NbZr2O6 (P-3m1), +0.5% biaxial strain in the (11-20) plane | PET-OMat-S (machine-learned potential) | volume: 11 Å³/atom
V2SSe3, sheet, on the lattice of W2SSe3 | GGA-PBE | net magnetic moment μ: 0.3 μB per atom
orthorhombic MnTa (#59) | GGA-PBEsol (remark: not the ground state) | net magnetic moment μ: 1.2 μB per atom
trigonal Ga4Al2N3P3 (#156), -1% biaxial strain in the (0001) plane | CHGNet 0.3.0 (machine-learned potential) | volume: 15 Å³/atom
alpha-ferric fluoride, +3% biaxial strain in the (0001) plane | r²SCAN | computed electronic band gap: 3.1 eV
cubic indium monoiodide (#216) | PBE0 | computed electronic band gap: 3.3 eV
Fe5CuSe6 (R-3), +1% biaxial strain in the (0001) plane | GGA-PBE | average DOS within approximately ±0.4 eV of the Fermi level: 0.964 states/eV per atom | spin polarization near the Fermi level: -34.74 % | highest spin moment of any atom: 2.562 Bohr magnetons | strain energy Es: 1.452 meV atom⁻¹ | mean in-plane stress (negative in compression): 1.302 GPa
trigonal MgSiNSb (#156), -2% uniaxial strain along [0001] | GGA-PBEsol | strain energy Es: 2.852 meV atom⁻¹ | axial stress under uniaxial loading (tensile positive): -2.369 GPa
orthorhombic ScFeRh (#74), -1.5% biaxial strain in the (001) plane | GGA-PBE | net magnetic moment μ: 0.7 μB per atom
orthorhombic TaVW2 (#47) | SCAN | volume: 15 Å³/atom
rhombohedral HgRuAs2 (#160), on the lattice of PbRuAs2 | GGA-PBE | computed electronic band gap: 0.0 eV
HfZr3O8 (Pmm2), +1% biaxial strain in the (010) plane | AM05 | computed electronic band gap: 4.0 eV
tetragonal NaAgSe (#129) | PBEsol0 | computed minimum direct energy gap: 1.841 eV
hexagonal Nb2Al3C4 (#194) | SevenNet-l3i5 (machine-learned potential) | C44: 96.61 GPa | ν_VRH: 0.312 | isotropic aggregate VP: 8.115 km s⁻¹ | polycrystalline shear wave velocity: 4.244 km s⁻¹ | Debye temperature ΘD from the average sound velocity: 628.0 K
tetragonal TiVCu3Cd3 (#99) | SevenNet-0 (machine-learned potential) (remark: doubtful: it relaxed to a cell whose proportions differ from the given one's by over 8%) | volume: 16 Å³/atom
MgSO4 (Cmcm), +3.6% shear strain between [010] and [100] | PBE+D3(BJ) (remark: doubtful) | harmonic average of the effective mass of holes over crystal directions: 1.911 m_e
orthorhombic Cd3ZnTe2Se2 (#38), -3.6% uniaxial strain along [001] | r²SCAN | longest Cd bond length in the first coordination shell: 2.804 Å | strain averaged over the two transverse directions: 1.470 %
orthorhombic TiTaNb5Ru7 (#38), -1% uniaxial strain along [100] | GGA-PBE | computed electronic band gap: 0.0 eV
cubic lanthanum iron oxide (#221), at 3 GPa | MACE-MPA-0 (machine-learned potential) | volume: 12 Å³/atom [measured: LaFeO3 (Pnma) at ambient pressure: volume 12.14 Å³/atom (275 K, diffraction)]
rhombohedral MgZnGe2O6 (#146) | GGA-PBEsol (remark: without LO-TO splitting) | top zone-centre optical mode: 680 1/cm
Mo3Fe3Ge2 (Pmmm), -4.5% uniaxial strain along [100], other dimensions held | GGA-PBE | mean nearest-neighbour (NN) spacing: 2.564 Å | shortest Mo–neighbor distance in the first coordination shell: 2.540 Å | longest Mo bond length in the first coordination shell: 2.925 Å
HgZnS2 (P3m1) | GGA-PBEsol (remark: without LO-TO splitting) | top zone-centre optical mode: 325 1/cm
monoclinic ZrSi3O8 (#10) | SevenNet-l3i5 (machine-learned potential) | formation enthalpy: -2.6 eV per atom
orthorhombic BC2N (#17) | HSE06@PBE | computed electronic band gap: 3.4 eV [measured: BC2N (phase not stated): band gap 2.0 eV]